r2SCAN run on ErNiP (P63/mmc, No. 194) finished: volume per atom = 16.3 Å³ per atom
r²SCAN+U run on Mg3NiO4 (I4/mmm, No. 139) finished: volume per atom = 9.3 Å³ per atom
r2SCAN run on AgNSm3 (Imma, No. 74) finished: volume per atom = 23.2 Å³ per atom
r²SCAN+rVV10 run on GeNbPd (Pnma, No. 62) finished: volume per atom = 15.7 Å³ per atom
r2SCAN run on MnFeGa (P63/mmc) finished: volume per atom = 13.3 Å³ per atom
r²SCAN+rVV10 run on CdHgSb4Sn2 (I-4, No. 82) finished: volume per atom = 34.4 Å³ per atom
r2SCAN run on CuS2Y (P3m1, No. 156) finished: volume per atom = 20.2 Å³ per atom [observed: CuS2Y (Pnma): volume = 21.06 Å³/atom (diffraction)]
r²SCAN+rVV10 run on NaSmTe2 (R-3m) finished: volume per atom = 32.1 Å³ per atom
r2SCAN run on C16GaTa8Zr7 (P-1, No. 2) finished: volume per atom = 11.9 Å³ per atom
r2SCAN run on iridarsenite (iridium diarsenide) (P21/c, No. 14) finished: volume per atom = 17.6 Å³ per atom [observed: volume = 17.34 Å³/atom (diffraction)]
optB86b-vdW run on BiLaOSe2 (P4/nmm, No. 129) finished: volume per atom = 25.0 Å³ per atom
r2SCAN run on Cu16Fe8Se32Si7Sn (C2, No. 5) finished: volume per atom = 21.3 Å³ per atom
r2SCAN run on Nb4O18Ra2Ti3 (P21/c, No. 14) finished: volume per atom = 13.0 Å³ per atom
HSEsol run on Cd3MgTe12Zn8 (P1, No. 1) finished: volume per atom = 29.8 Å³ per atom
r2SCAN run on hexagonal perovskite Ba3Ir2MgO9 finished: volume per atom = 13.8 Å³ per atom
r2SCAN run on Na2HoMoO4(AsO4) (Ibca) finished: volume per atom = 14.9 Å³ per atom
r2SCAN run on Ba2CdO3 (Immm, No. 71) finished: volume per atom = 18.8 Å³ per atom
r²SCAN+rVV10 run on LiAgGa2 (P4/mmm) finished: volume per atom = 15.7 Å³ per atom
r²SCANh run on Ag8Al7O16Sb (P1, No. 1) finished: volume per atom = 13.0 Å³ per atom
r2SCAN run on Ag13Mg14 (Pm-3m, No. 221) finished: volume per atom = 18.2 Å³ per atom
PBEsol run on Al3B6Co20 (Fm-3m, No. 225) finished: volume per atom = 9.5 Å³ per atom
r²SCAN+rVV10 run on Bi3Se4 (R-3m, No. 166) finished: volume per atom = 29.1 Å³ per atom [observed: volume = 29.67 Å³/atom (diffraction)]
r2SCAN run on AlBa8F40Rh7 (P-1, No. 2) finished: volume per atom = 14.1 Å³ per atom
r2SCAN run on Sc2SiTe (R-3m, No. 166) finished: volume per atom = 23.2 Å³ per atom